crystal; space group; system; method; remark; result; experiment
ordered Ga₀.₇₅Al₀.₂₅P; I4̄2m; -; HSE06; -; "calculated widest gap in the density of states around EF 2.281 eV; calculated gap between the highest occupied and lowest unoccupied levels 2.281 eV"; -
In2Al3P2As3; C2; -; PBEsol; -; heat of formation -0.38 eV atom⁻¹; -
pyrochlore Hg₂Sb₂O₇; -; neutral O-site vacancy (V_O) (2-fold site), 44-atom cell, from the pure elements; MS-B86bl; doubtful: it includes the strain energy of another functional's geometry; formation energy E_f 2.80 eV; -
TiTaWMo; F-43m; neutral Mo vacancy, 32-atom cell; PBEsol; -; DOS near EF (about ±0.4 eV) 1.179 states/eV per atom; -
2H-AlCuO₂; P6₃/mmc; substitutional Pb impurity at the Al site (Pb_Al), 25% Pb; HSE06; -; "calculated widest gap in the density of states around EF 0.708 eV; calculated gap between the highest occupied and lowest unoccupied levels 0.000 eV"; -
Bi2Te3; R3m; sheet, 1 layer; r²SCAN+D4; -; electron affinity (EA) 4.40 eV; Bi2Te3 (R-3m): electron affinity = 5.2 eV
ordered In₀.₇₅Ga₀.₂₅As₀.₅Sb₀.₅; Amm2; substitutional Cd impurity at the In site (Cd_In) (site 2 of 2), 1 in 12; WC; doubtful: it includes the strain energy of another functional's geometry; substitution energy E_sub 0.68 eV; -
tetragonal VLaO₄; I4₁/amd; substitutional H impurity at the O site (H_O), 3.12% H; DD-r²SCANH; -; "calculated widest gap in the density of states around EF 3.702 eV; calculated gap between the highest occupied and lowest unoccupied levels 3.702 eV; total magnetic moment per cell 1 μ_B; maximum spin magnetic moment on a single atom 0.770 μ_B"; undoped VLaO4 (monoclinic monazite, P21/c): band gap = 3.5 eV (powder)